DFT-LDA run on D022 Al₃Mo finished: average DOS within approximately ±0.2 eV of the Fermi level = 0.770 states/eV per atom, mean Fermi speed = 3.075 10⁵ m/s
PET-OMat-S (machine-learned potential) run on AgAlTe2 (P-3m1) finished: formation enthalpy = -0.20 eV atom⁻¹
GGA-PBE run on In2GaAlAs4 (Pm), -3% biaxial strain in the (100) plane finished: maximum first-shell Al–neighbour separation r_max = 2.486 Å, strain perpendicular to the (100) plane = 1.484 %
GGA-PBEsol run on WHf₄Si₅ (R-3m, rhombohedral) finished: a = 3.703 Å, c lattice constant = 45.25 Å, ρ_calc = 9.624 g cm⁻³, mean nearest-neighbour (NN) spacing = 2.602 Å, shortest center-to-vertex distance in the W coordination polyhedron = 2.495 Å, maximum first-shell W–neighbour separation r_max = 2.495 Å
GGA-PBE run on SnSi₇C₈ (P3m1, trigonal) finished: theoretical minimum vertical band gap = 2.480 eV
DFT-LDA run on TaBiSr₂O₆ (Pmm2, orthorhombic) (remark: doubtful) finished: mh* (harmonic average over directions) = 1.127 m0
GGA-PBE run on TaWSi4 (C2/m) finished: average DOS within approximately ±0.2 eV of the Fermi level = 0.239 states/eV per atom
HSE06@PBE run on InBN2 (P-62m) finished: theoretical minimum vertical band gap = 2.494 eV
PET-OMAD-S (machine-learned potential) run on Al₂Ga₃InP₂As₄ (P1, triclinic), P1 site ordering, fraction of unlike pairs = 36% finished: mean atomic volume = 22.7 Å³ per atom
r²SCAN run on WMoN2 (Pmm2) finished: average DOS within approximately ±0.2 eV of the Fermi level = 0.520 states/eV per atom, mean Fermi speed = 5.532 10⁵ m/s
HSE06@PBE run on ZnMgO₂ (P3m1, trigonal), [0001] axis strained uniaxially by +3% finished: theoretical minimum vertical band gap = 3.497 eV; vs experimental value: ZnMgO2 (alloy, P63mc): band gap = 4.5 eV (film)
GGA-PBEsol run on GaZn₃PAs₂ (P-6m2, hexagonal) finished: formation enthalpy = 0.02 eV atom⁻¹
r²SCAN run on Na₃As (Fm-3m, cubic), [110] axis strained uniaxially by -1.5% (remark: without LO-TO splitting) finished: top zone-centre optical mode = 189 cm⁻¹
DFT-LDA run on PdPtGe (P-62m, hexagonal) finished: average DOS within approximately ±0.2 eV of the Fermi level = 0.246 states/eV per atom
GGA-PBEsol run on Ta₂LiKO₆ (R3, rhombohedral) (remark: doubtful: the result may have an error that comes from the set-up or the analysis) finished: electron effective mass = 0.88 m0
MACE-MPA-0 (machine-learned potential) run on Sn₂Zn₃Ag₃ (Pm, monoclinic), +1% (010) biaxial strain finished: mean atomic volume = 19.8 Å³ per atom
MACE-MPA-0 (machine-learned potential) run on Zn₄HgS₅ (I-4m2, tetragonal) finished: lowest q = 0 optical phonon frequency ν_opt (minus sign if imaginary) = 33.34 cm⁻¹
GGA-PBEsol run on InNaO₂ (R-3m, rhombohedral), +0.8% (0001) biaxial strain finished: electron effective mass = 0.27 m0
r²SCAN run on RuPbSr₂O₆ (P4/mmm, tetragonal) (remark: doubtful: it includes the strain energy of another functional's geometry) finished: formation enthalpy = -1.88 eV atom⁻¹
r²SCAN run on Sn₄CuAg₁₁ (Fmm2, orthorhombic), +1.5% (010) biaxial strain finished: maximum first-shell Ag–neighbour separation r_max = 3.106 Å, strain perpendicular to the (010) plane = -1.537 %
GGA-PBEsol run on Fe₂MnSi (Fm-3m, cubic), [111] axis strained uniaxially by -2.4% finished: total magnetic moment per atom = 0.75 μB/atom; vs experimental value: unstrained Fe2MnSi (Fm-3m): saturation moment per atom = 0.4625 μB (2 K, spontaneous magnetization)
GGA-PBEsol run on NiCoMoSi₃ (R3m, rhombohedral), -0.8% (0001) biaxial strain finished: average DOS within approximately ±0.2 eV of the Fermi level = 0.593 states/eV per atom, energy difference ΔE with respect to the unstrained lattice = 1.402 meV atom⁻¹, mean in-plane stress σ∥ (positive = tensile) = -2.427 GPa
AM05 run on FeSi-type OsSi finished: bulk modulus B0 = 242 GPa
r²SCAN run on AlSb (F-43m), +3% uniaxial strain along [001], other dimensions held finished: theoretical band gap Eg = 1.41 eV; vs experimental value: unstrained AlSb (F-43m): band gap = 1.62 eV (300 K)
DFT-LDA run on 2H-WTe₂ (P6₃/mmc, hexagonal) (remark: doubtful) finished: mh* (harmonic average over directions) = 0.495 m0
GGA-PBEsol run on GaSc₄N₅ (C2/m, monoclinic) finished: theoretical minimum vertical band gap = 1.205 eV
GGA-PBEsol run on Ga₂InN₃ (Imm2, orthorhombic) finished: G_VRH = 83.66 GPa, VRH-averaged elastic modulus E = 215.2 GPa, ν_VRH = 0.286, HV (empirical estimate) = 12.63 GPa, longitudinal wave velocity of the polycrystalline aggregate = 6.556 km s⁻¹
GGA-PBEsol run on ZnCuO₂ (P3m1, trigonal) finished: average DOS within approximately ±0.4 eV of the Fermi level = 0.598 states/eV per atom, spin polarization near the Fermi level = -6.57 %
PBE+D3(BJ) run on W₃TaSe₈ (Pmm2, orthorhombic) finished: a = 3.317 Å, b-axis length = 12.68 Å, c lattice constant = 5.751 Å, ρ_calc = 9.368 g cm⁻³, mean nearest-neighbour (NN) spacing = 2.544 Å, shortest center-to-vertex distance in the Se coordination polyhedron = 2.540 Å
GGA-PBEsol run on Zr₂HfSiO₈ (P-4m2, tetragonal), fixed HfZr₂TiO₈ cell finished: mean nearest-neighbour (NN) spacing = 2.004 Å, mean Si-site bond distance (CN = 4) = 1.942 Å
MACE-MPA-0 (machine-learned potential) run on BiFePb₂O₆ (Fm-3m, cubic), at 5 GPa (remark: not the ground state) finished: mean atomic volume = 13.7 Å³ per atom
EAM (force field) run on NiCoFe₂ (Pmmm, orthorhombic), +2% (001) biaxial strain finished: mean atomic volume = 11.7 Å³ per atom